Simulation summary

| Formula | Symmetry | Case | Theory | Remark | Result | experiment |
|---|---|---|---|---|---|---|
| CaCl$_2$ | - | (001) thin film, about 10 Å thick, with Sr for the outermost Ca | LDA | - | computed E$_g$ (direct) 4.983 eV | - |
| Ge2SSe | P21/m | - | r2SCAN | - | computed electronic band gap 1.1 eV | Ge2SSe (alloy, Pnma): band gap = 1.28 eV (optical absorption) |
| Fe | Fm-3m | - | PBEsol | doubtful | a-axis lattice constant 3.403 Å; density ρ 9.413 g/cc; mean nearest-neighbour distance 2.406 Å; shortest nearest-neighbor distance 2.406 Å | a = 3.59 Å (fcc, metastable fcc phase); Fe (Im-3m): density = 7870 kg/m³ (at STP) |
| ScAlO$_3$ | C2/m | - | r2SCAN | doubtful: it includes the strain energy of another functional's geometry | ΔH$_f$ -3.5 eV atom⁻¹ | - |
| cubic perovskite CaSnO$_3$ | - | - | PW91 | - | Voigt–Reuss–Hill shear modulus 84.72 GPa; isotropic Young's modulus in the Voigt–Reuss–Hill (VRH) scheme 214.3 GPa; elastic stiffness constant C$_{11}$ 297.7 GPa; elastic stiffness constant C$_{12}$ 78.73 GPa; elastic stiffness constant C$_{44}$ 71.29 GPa; Poisson's ratio (Voigt–Reuss–Hill average) 0.265 | CaSnO3 (Pnma): shear modulus = 89.3 GPa (powder, ultrasonic interferometry) |
| CdH2O2 | P-3m1 | sheet, 3 layers | r2SCAN+rVV10 | - | EA 2.1 eV | - |
| Ru$_9$Hg$_3$BC$_2$ | P-3m1 | - | PBE | - | net magnetic moment μ 0.3 Bohr magnetons per atom | - |
| InGaAl2O6 | P-3m1 | (10-10) surface, 8.2 Å film | PBE | - | computed electronic band gap 1.7 eV | - |